{"compound": "Ag₂AlGaSe₆Zn₂", "space_group": "P1, #1", "system": "-1.5% [010] uniaxial strain", "method": "MACE-MPA-0 (machine-learned potential)", "mean atomic volume [A^3/atom]": 25}
{"compound": "Ba2WCuO6", "space_group": "I4/mmm", "system": "-1% biaxial strain in the (001) plane", "method": "DFT-PBEsol", "calculated band gap E_g [eV]": 0.0}
{"compound": "IrTa₂", "space_group": "I4/mmm, #139", "method": "DFT-r2SCAN", "a [angstrom]": 2.889, "c-axis length [angstrom]": 12.11, "ρ_calc [g/cm3]": 18.21, "nearest-neighbor distance averaged over all atoms [angstrom]": 2.786, "distance from iridium to the closest atom in its first coordination shell [angstrom]": 2.786, "maximum first-shell bond length around iridium [angstrom]": 2.889}
{"compound": "carbon dioxide", "space_group": "Pa3̄, #205", "system": "under an applied pressure of 6 GPa", "method": "GW (G₀W₀@PBE)", "calculated band gap E_g [eV]": 10.7}
{"compound": "Co7Al", "space_group": "Fm-3m", "method": "DFT-PBEsol", "mean atomic volume [A^3/atom]": 11}
{"compound": "Ge₂O₆SnZn", "space_group": "R3, #146", "system": "R3 ordering, 29% unlike pairs", "method": "SevenNet-l3i5 (machine-learned potential)", "maximum phonon frequency at Γ (simulation cell) [1/cm]": 658.1, "E − E(R3 order, 100% unlike pairs) [meV/atom]": -38.09}
{"compound": "GaIn₂N₃", "space_group": "Imm2, #44", "method": "DFT-PBEsol", "absorption edge at α = 10 μm⁻¹ [eV]": 1.923, "reflectivity at 589 nm [%]": 21.93, "index of refraction at 589 nm": 2.646, "optical constant k at λ = 589 nm": 0.513, "index of refraction at 193 nm": 2.169, "optical constant k at λ = 193 nm": 1.403}
{"compound": "AlIn₃N₆Sc₂", "space_group": "P3m1, #156", "system": "(0001)-plane biaxial strain: +1.2%", "method": "PET-MAD-S 1.6 (machine-learned potential)", "strain energy per atom [meV/atom]": 4.722, "average in-plane stress (tensile positive) [GPa]": 5.429}
{"compound": "Cu₂GeHgSe₃Te", "space_group": "Cm, #8", "system": "+3.6% [010] uniaxial strain", "method": "DFT-PBEsol", "density of states N(E) averaged over approximately E_F ± 0.2 eV [states/eV per atom]": 0.087, "strain energy per atom [meV/atom]": 5.461, "σ (uniaxial, tension positive) [GPa]": 2.015}
{"compound": "AgAu₃In₃Sb₂", "space_group": "C222, #21", "method": "DFT-HSE06", "remark": "doubtful: it includes the strain energy of another functional's geometry", "E_form [eV atom⁻¹]": -0.1}
{"compound": "Al₄As₃Ga₄P₅", "space_group": "Pmm2, #25", "system": "under an applied pressure of 8 GPa", "method": "DFT-PBEsol", "remark": "doubtful", "optical constant k at λ = 193 nm": 2.916}
{"compound": "RuO2", "space_group": "P42/mnm", "lab value": "volume = 10.46 Å³/atom (diffraction)", "method": "MACE-MPA-0 (machine-learned potential)", "mean atomic volume [A^3/atom]": 11}
{"compound": "La₂O₆PdZn", "space_group": "R3̄, #148", "method": "PBEsol+SOC", "average electron effective mass [m_e]": 1.86}
{"compound": "O₆Pb₂RuTa", "space_group": "P4/mmm, #123", "system": "under an applied pressure of 5 GPa", "method": "TM", "mean atomic volume [A^3/atom]": 13}
{"compound": "Cl₇InSe", "space_group": "P1, #1", "method": "r2SCAN0", "calculated band gap E_g [eV]": 5.2}
{"compound": "AsNbSbTa", "space_group": "Cm, #8", "method": "DFT-r2SCAN", "mean atomic volume [A^3/atom]": 19}
{"compound": "Co₅Ni₃Pt₂", "space_group": "P3m1, #156", "system": "under an applied pressure of 10 GPa", "method": "DFT-r2SCAN", "total magnetic moment per atom [μ_B/atom]": 1.2}
{"compound": "Ga₆InP₄Sb₃", "space_group": "Cm, #8", "system": "in the InGa₆As₄Sb₃ lattice", "method": "DFT-r2SCAN", "nearest-neighbor distance averaged over all atoms [angstrom]": 2.488, "P-site bond length averaged over the 4 nearest neighbours [angstrom]": 2.489}
{"compound": "Cs₂H₄Mg", "space_group": "I4/mmm, #139", "method": "MACE-MPA-0 (machine-learned potential)", "C44 [GPa]": 6.53, "VRH Poisson's ratio": 0.273, "longitudinal wave velocity of the polycrystalline aggregate [km/s]": 3.157, "S-wave velocity of the polycrystalline material [km/s]": 1.764, "elastic Debye temperature θ_D [K]": 217.4}
{"compound": "TiTaCo", "space_group": "Fmmm", "system": "+1.5% biaxial strain in the (010) plane", "method": "DFT-r2SCAN", "mean atomic volume [A^3/atom]": 15}
{"compound": "Ag₃Cu₂Pd₂", "space_group": "Cm, #8", "system": "(010)-plane biaxial strain: +2%", "method": "DFT-r2SCAN", "density of states N(E) averaged over approximately E_F ± 0.2 eV [states/eV per atom]": 0.289, "strain energy per atom [meV/atom]": 1.451, "average in-plane stress (tensile positive) [GPa]": 0.666}
{"compound": "Hf₂IrSi₂", "space_group": "P4/mbm, #127", "system": "+4.5% shear deformation between [100] and [001]", "method": "DFT-HSE06", "density of states N(E) averaged over approximately E_F ± 0.2 eV [states/eV per atom]": 0.269}
{"compound": "Ru4Ag2CuNi5", "space_group": "Cm", "system": "Cm order with 22% unlike pairs", "method": "DFT-HSE06", "remark": "doubtful: it includes the strain energy of another functional's geometry", "E_form [eV atom⁻¹]": 0.3}
{"compound": "F₂O₉Pb₂Ti₄", "space_group": "C2/m, #12", "system": "(010)-plane biaxial strain: +1%", "method": "GLLB-SC", "hole effective mass (harmonic mean over directions) [m_e]": 2.450}
{"compound": "Al₄CuRh₂", "space_group": "R3̄m, #166", "method": "MACE-MPA-0 (machine-learned potential)", "minimum optical phonon frequency ω_min at the Γ point (imaginary modes negative) [1/cm]": 78.57}
{"compound": "1:2 ordered perovskite barium magnesium tantalate", "system": "under an applied pressure of 9 GPa", "method": "DFT-r2SCAN", "average electron effective mass [m_e]": 0.69}
{"compound": "NdCN2F", "space_group": "Cmcm", "method": "M05-2X", "maximum atom-resolved spin moment [μ_B]": 3.931}
{"compound": "TiSi2O6", "space_group": "C2", "system": "+1.8% shear strain between [001] and [010]", "method": "DFT-HSE06", "calculated direct band gap [eV]": 6.177}
{"compound": "ZnInAsS", "space_group": "R3m", "method": "B1WC", "calculated direct band gap [eV]": 0.858}
{"compound": "Ru3Al2Si", "space_group": "Cmmm", "system": "+4.5% biaxial strain in the (100) plane", "method": "r2SCAN+rVV10", "calculated band gap E_g [eV]": 0.0}
{"compound": "Co₂CrGa₂Ir₂Zn", "space_group": "P4mm, #99", "method": "DFT-PBEsol", "E_form [eV atom⁻¹]": -0.2}
{"compound": "Hf2NiRh", "space_group": "P4/mmm", "method": "DFT-r2SCAN", "remark": "doubtful", "mean Fermi speed [10⁵ m/s]": 4.446}